Calculated properties

GGA-PBEsol predicts that TiNbRu₂(110) in P4/mmm (8.6 Å thick) has an electron work function of 4.54 eV.
PET-OMat-S (machine-learned potential) predicts that Sn substituting for Ga in InGaTe2 in I4/mcm (1 in 8) has a substitution energy E_sub of 0.57 eV.
GGA-PBEsol gives the (100) surface of PdSeS in Pca21 (11.5 Å film) a surface energy σ of 0.65 J m⁻².
GGA-PBEsol gives SnO₂ in P3₂21 an a of 5.228 Å, a lattice constant c of 6.254 Å, a volumetric mass density of 5.072 g/cm3, an average nearest-neighbor distance of 1.956 Å and a minimum nearest-neighbour distance of 1.956 Å. Experimentally, SnO2 (cassiterite, P42/mnm) has a density of 6.99 g/cm³ (gem-quality mineral).
GGA-PBEsol gives a neutral Sc vacancy in Y2Sc2AlN5 in R-3m (30-atom cell) (remark: doubtful: the moment doesn't fit the electron count, so bands are partly filled on this k-mesh) a total spin moment per cell of 1.933 μB and a maximum site-projected spin moment of 0.216 μB.
GGA-PBE gives the point defect Ti_Sc in ScNi₂ in Fd3̄m (on 1 of 8 sublattice sites) an a of 6.888 Å, a ⟨d⟩ from the doped site to its 16 NNs of 2.858 Å and a relative change in volume per atom of -1.106 %.
GGA-PBEsol predicts that TiCu in Amm2 (remark: doubtful: it includes the strain energy of another functional's geometry) has a formation energy per atom of 0.04 eV atom⁻¹. When TiCu (P4/nmm) is measured, the formation enthalpy is -22.25 kJ/mol (calorimetry).
DFT-LDA predicts that the neutral point defect Znᵢ in Cd₃ZnS₄ in P4̄2m (biaxially strained by -0.5% in the (001) plane, cell of 32 atoms) has a theoretical largest gap near EF of 0.884 eV and a theoretical E_LUMO − E_HOMO of 0.884 eV.
GGA-PBEsol gives Ti₂GeO₆ in C2 (remark: doubtful) an electron effective mass m* of 1.82 m₀.
PET-MAD-S 1.6+D3(BJ) (machine-learned potential) predicts that Al₄N₃F₃ in C2 has a lowest optical phonon frequency at Γ (imaginary shown as negative) of 158.5 1/cm.
PET-OMat-S (machine-learned potential) gives the (11-20) surface of B2AlP2As in P3m1 (7.0 Å film) a surface energy σ of 0.89 J m⁻².
PBE+D3(BJ) gives antifluorite Rb₂Se(111) (18.4 Å thick) a theoretical VBM–CBM gap of 1.75 eV.
RPBE predicts that ZrP2 in Pnma (remark: doubtful: it includes the strain energy of another functional's geometry) has a formation energy per atom of -0.95 eV atom⁻¹.
PET-MAD-S 1.6 (machine-learned potential) gives KTl₂Li₃I₃Br₃ in Cm a polycrystalline shear modulus in the Voigt-Reuss-Hill approximation of 7.88 GPa, an aggregate Young's modulus Y (VRH) of 20.90 GPa, a max. Γ phonon freq. (computed cell) of 231.3 1/cm, an energy relative to the composition-weighted average of TlLiIBr and KLiIBr in their R3m forms of 0.407 meV atom⁻¹, a ν_VRH of 0.325 and a longitudinal sound velocity vl (polycrystalline) of 2.509 km/s.
GGA-PBEsol gives ferroelectric orthorhombic HfO₂(100) (10.4 Å thick) (remark: doubtful: the cells may differ in a second way, such as a distortion that only some of them made, so their differences needn't come from the stated change) a surface energy σ of 1.60 J m⁻².
HSE predicts that the (0001) surface of hexagonal diamond Si in P63/mmc (9.5 Å film, hydrogen-capped) has a theoretical minimum vertical band gap of 2.125 eV. When bulk Si (phase not stated) is measured, the smallest direct gap is 3.4 eV (4.2 K, at the Γ point).